Formula & Symmetry & System & Method & Remark & Result & experimental value \\
\hline
MgZn3S2Se2 & P3m1 & +3% uniaxial strain along [1-100] & rSCAN & - & orientationally averaged effective hole mass (harmonic average) 0.471 m0; energy difference ΔE with respect to the unstrained lattice 4.616 meV atom⁻¹; uniaxial stress σ (positive in tension) 2.270 GPa & - \\
orthorhombic PdNiSi$_{2}$ & No. 31 & under biaxial strain of +1% in the (100) plane, other dimensions fixed & PBE & - & mean nearest-neighbor separation 2.372 Å; d$_{min}$(Si–first shell) 2.371 Å; distance from silicon to the furthest atom in its first coordination sphere 2.739 Å & - \\
tetragonal SnGeSeTe & No. 123 & - & LDA & - & atomic volume 25.7 Å³ per atom & - \\
trigonal Pt$_{4}$S$_{3}$Se$_{5}$ & No. 156 & +1.2% biaxial strain parallel to (0001) & r²SCAN+D3(BJ) & - & atomic volume 20.1 Å³ per atom & - \\
double perovskite Cs$_{2}$CuInBr$_{6}$ & - & under 1.5 GPa & PBE & - & atomic volume 31.6 Å³ per atom & - \\
orthorhombic Ge$_{7}$Si$_{3}$ & No. 44 & - & PBE+SOC & doubtful: it includes the strain energy of another functional's geometry & E$_{f}$ 0.03 eV per atom & - \\
monoclinic TiVGe$_{2}$Si$_{2}$ & No. 5 & - & RPBE & - & electronic density of states near the Fermi level (within about 0.2 eV) 0.362 states/eV per atom & - \\
β-InSe & - & under biaxial strain of -4.5% in the (0001) plane, other dimensions fixed & PBE+D3 & - & orientationally averaged effective hole mass (harmonic average) 0.369 m0; energy difference ΔE with respect to the unstrained lattice 35.54 meV atom⁻¹; direction-averaged in-plane stress σ$_{ip}$ (positive for tension) -4.588 GPa & unstrained InSe (gamma-rhombohedral, R3m): hole mass 0.17 m_e (along c, quoted measured value from earlier work) \\
tetragonal LiFeNbO$_{4}$ & No. 95 & - & PBE+U & - & atomic volume 11.8 Å³ per atom & - \\
rhombohedral InAl$_{3}$O$_{6}$ & No. 148 & - & PBEsol+D3(BJ) & doubtful: it includes the strain energy of another functional's geometry & E$_{f}$ -2.70 eV per atom & - \\
tetragonal TiNbRu$_{2}$ & No. 123 & applied [110]–[001] shear of +2.4% & revTPSS & - & computed bandgap energy 0.00 eV & - \\
trigonal In$_{2}$AlP$_{2}$As & No. 156 & - & SevenNet-0 (machine-learned potential) & without LO-TO splitting & maximum zone-center phonon frequency (no LO-TO splitting) 392 cm-1 & - \\
trigonal CoAg$_{3}$Cu$_{2}$Sn$_{6}$ & No. 164 & - & SevenNet-l3i5 (machine-learned potential) & - & atomic volume 21.1 Å³ per atom & - \\
rhombohedral MgB$_{2}$ZrO$_{6}$ & No. 148 & -0.75% biaxial strain parallel to (0001) & PBEsol & - & computed lowest direct bandgap 4.380 eV & - \\
rhombohedral ZrTiGe$_{2}$ & No. 166 & +1.6% strain along [0001], no Poisson relaxation & revTPSS & - & electronic density of states near the Fermi level (within about 0.2 eV) 0.278 states/eV per atom & - \\
rhombohedral ScAlN$_{2}$ & No. 166 & - & PBE & - & computed bandgap energy 0.82 eV & - \\